DFT results

At the PBE level, AlGaInP3 (space group P3m1) (-2.25% strain applied along the [1-100] axis) shows a volume per atom of 22.4 Å³/atom.
According to vdW-DF-cx, Ag2V3S6Te (space group P-62m) has a volume per atom of 17.4 Å³/atom. When it is measured, the volume is 17.74 Å³/atom (293 K, diffraction).
According to PET-OMAD-S (machine-learned potential), Pt3Mg2O8 (space group P63mc) has a volume per atom of 11.3 Å³/atom.
According to r2SCAN+rVV10, zirconium ditelluride (space group P-3m1) has a volume per atom of 31.0 Å³/atom.
At the PET-OMAD-S (machine-learned potential) level, WPO5 (space group Pnma) (biaxial ε∥ = +1%, (001) plane) shows a volume per atom of 14.3 Å³/atom. When unstrained WPO5 (Pna21) is measured, the volume is 13.67 Å³/atom (diffraction).
According to PBE+D4, Al2Se3 (space group R3) (+2.25% biaxial strain in the (0001) plane) has a volume per atom of 25.2 Å³/atom. When unstrained Al2Se3 (Cc) is measured, the volume is 24.63 Å³/atom (diffraction).
At the PBE level, Al4P2AsSb (space group Cm) (+1.5% strain applied along the [010] axis) shows a volume per atom of 23.8 Å³/atom.
According to r2SCAN, V4GaTe8 (space group F-43m) has a volume per atom of 26.7 Å³/atom.
At the PBE level, Ti2NbTa3C6 (space group C2) (at 20 gigapascals) shows a volume per atom of 10.3 Å³/atom.
At the PET-OMat-S (machine-learned potential) level, RuW3N4 (space group P3m1) shows a volume per atom of 11.8 Å³/atom.
At the MACE-MPA-0 (machine-learned potential) level, potassium cobalt fluoride (space group P4/mmm) (-0.8% strain applied along the [110] axis) shows a volume per atom of 14.2 Å³/atom. Experimentally, unstrained KCoF3 (Pm-3m) has a volume of 13.49 Å³/atom (diffraction).
According to r2SCAN, zinc-blende FeN (space group F-43m) (+2.4% biaxial strain in the (001) plane) has a volume per atom of 9.5 Å³/atom. Experimentally, unstrained FeN (F-43m) has a volume of 9.99 Å³/atom (diffraction).
According to PBE+U, MnFe2Al2O7 (space group Cc) has a volume per atom of 13.2 Å³/atom.
According to PBE, B2 NiAl (space group Pm-3m) (-1% uniaxial strain along [110]) has a volume per atom of 12.1 Å³/atom. In the lab, unstrained NiAl (Pm-3m) shows a volume of 11.96 Å³/atom (diffraction).
At the PW91 level, WC-type molybdenum mononitride (space group P-6m2) shows a volume per atom of 10.2 Å³/atom. In experiments on MoN (P63mc), the volume is 10.01 Å³/atom (diffraction).
According to PBE+D3(BJ), Sc2TeSe (space group P3m1) (biaxial ε∥ = -0.8%, (0001) plane) has a volume per atom of 23.6 Å³/atom.